Computed values

DFT-LDA gives ordered Si0.5Ge0.25Sn0.25 [P-4m2] (-2% [001] uniaxial strain) (remark: doubtful: the gap is so narrow that the bands may be crossed or inverted) a calculated lowest direct band-gap energy E_dir of 0.108 eV.
r2SCAN+rVV10 predicts that In2Ga2Se3Te [P3m1] has a harmonic average of the effective mass of holes over crystal directions of 0.578 mₑ.
r2SCAN+rVV10 gives Hf2TiMoO8 [Cm] (remark: doubtful: it includes the strain energy of another functional's geometry) a heat of formation of -3.20 eV atom⁻¹.
GGA-PBE predicts that AuInSTe [R3m] has a cell parameter a of 4.345 Å, a crystal density of 6.623 g/cc and an average distance from each atom to its closest neighbor of 2.573 Å.
PET-OMat-S (machine-learned potential) predicts that CoSb6Se2 [P-62m] (remark: without LO-TO splitting) has a highest-frequency Γ mode without LO–TO splitting of 157 cm⁻¹.
HSE06@PBE predicts that Na3As [Fm-3m] has a calculated lowest direct band-gap energy E_dir of 0.850 eV.
GGA-PBEsol predicts that Co6Ir [Cmcm] has a spin polarization ratio near the Fermi energy of -40.62 % and a maximum local spin moment of 1.735 μ_B.
r2SCAN meta-GGA predicts that K2AgInF6 [Fm-3m] has a volume of 17.1 Å3/atom.
GGA-PBE gives a free-standing 2D crystal of SSeW an effective mass of electrons of 0.34 mₑ.
GGA-PBEsol gives CaCo10Ti [P6/mmm] (-4.5% biaxial strain parallel to (0001), zero out-of-plane strain) (remark: doubtful) a calculated electronic band gap of 0.00 eV.
GGA-PBEsol gives GaIn2O6Sc [P-6m2] a calculated electronic band gap of 1.86 eV.
GGA-PBEsol gives YGaInN3 [P3m1] a volume of 12.1 Å3/atom.
DFT-LDA predicts that AlB2Sb3 [P-6m2] has a density of electronic states g(E) within roughly 0.4 eV on either side of the Fermi level of 0.334 states/eV per atom.
GW (G₀W₀@PBE) gives HT-lithium cobaltate a calculated electronic band gap of 1.81 eV.
revPBE+D3(BJ) gives Br3GaK [R3c] (remark: doubtful: it includes the strain energy of another functional's geometry) a heat of formation of -1.35 eV atom⁻¹.
r2SCAN meta-GGA gives yttrium monoaluminate [P3m1] a volume of 12.2 Å3/atom. When YAlO3 (P63/mmc) is measured, the volume is 12.34 Å³/atom (diffraction).
r2SCAN meta-GGA gives H2O6TeZr [R-3] a calculated lowest direct band-gap energy E_dir of 3.894 eV.
r2SCAN+D3(BJ)-ATM gives Al2GeO7Si [Cm] an effective mass of electrons of 0.46 mₑ.
MEAM (force field) predicts that alpha-titanium ((0001)-plane biaxial strain: -1%) has a strain energy of 2.358 meV/atom and a mean biaxial stress (tension positive) of -2.219 GPa.
PBE+D3(BJ) predicts that MoSSe [Cm] ((100)-plane biaxial strain: -3.6%) has a cell parameter a of 25.77 Å, a length of lattice vector b of 3.096 Å, a c of 5.359 Å, a crystal density of 6.564 g/cc, an average distance from each atom to its closest neighbor of 2.420 Å and a smallest first-neighbour distance of molybdenum of 2.372 Å.
GGA-PBE predicts that InS2ScTe [Imm2] has a G_Hill of 4.87 GPa, a VRH-averaged elastic modulus E of 12.91 GPa, a Poisson's ratio (Voigt–Reuss–Hill average) of 0.326, a polycrystalline longitudinal sound velocity of 2.334 km s⁻¹ and a S-wave velocity of the polycrystalline material of 1.185 km s⁻¹.
DFT-LDA predicts that SbScSe2Te [R3m] has an effective mass of electrons of 0.49 mₑ.
rev-vdW-DF2 predicts that BiRuO3 [P4mm] (at 5 GPa) has a volume of 12.4 Å3/atom.
HSE06@PBE gives CdI2-type hafnium(IV) selenide a calculated electronic band gap of 1.02 eV. Experiment gives HfSe2 (P-3m1) a band gap of 1.22 eV (CdI2-type layered hexagonal, single crystal, 300 K, optical absorption).
r2SCAN+rVV10 gives Al3NiRu2 [Pmmm] (+0.75% [100] uniaxial strain) a density of electronic states g(E) within roughly 0.4 eV on either side of the Fermi level of 0.316 states/eV per atom, a strain energy of 0.629 meV/atom and a uniaxial tensile stress (negative in compression) of 2.090 GPa.
PBE+D3(BJ) gives copper germanium selenide [Cc] an E − E(Imm2 ordering) of 1.978 meV/atom.
r2SCAN meta-GGA gives ordered ZnSe0.5Te0.5 [R3m] a lowest zone-center optical phonon frequency (negative if imaginary) of 48.71 cm⁻¹.
MS2 gives BaO9Ru3Sr2 [Cmmm] ((100)-plane biaxial strain: -4.5%) (remark: doubtful: the cell isn't fully relaxed) a density of electronic states g(E) within roughly 0.4 eV on either side of the Fermi level of 0.402 states/eV per atom, a spin polarization ratio near the Fermi energy of -27.25 %, a maximum local spin moment of 1.277 μ_B, a strain energy of 60.04 meV/atom and a mean biaxial stress (tension positive) of -16.80 GPa.
LAK predicts that CInTiZr [P-6m2] has a calculated electronic band gap of 0.00 eV.
r2SCAN meta-GGA predicts that Ni3PdSi4Ti4 [Pm] has a density of electronic states g(E) within roughly 0.4 eV on either side of the Fermi level of 0.461 states/eV per atom.
DFT-LDA predicts that CaCdF4 [R-3m] (+2.25% biaxial strain in the (10-10) plane, other dimensions held) has an effective mass of electrons of 0.54 mₑ.
rev-vdW-DF2 predicts that hexagonal GeSb4Te7 has a heat of formation of -0.12 eV atom⁻¹. Experiment gives GeSb4Te7 (P-3m1) a formation enthalpy of -135.32 kJ/mol (layered tetradymite-like, 298 K, silver-saturated, extrapolated from 455-505 K, EMF of galvanic cells).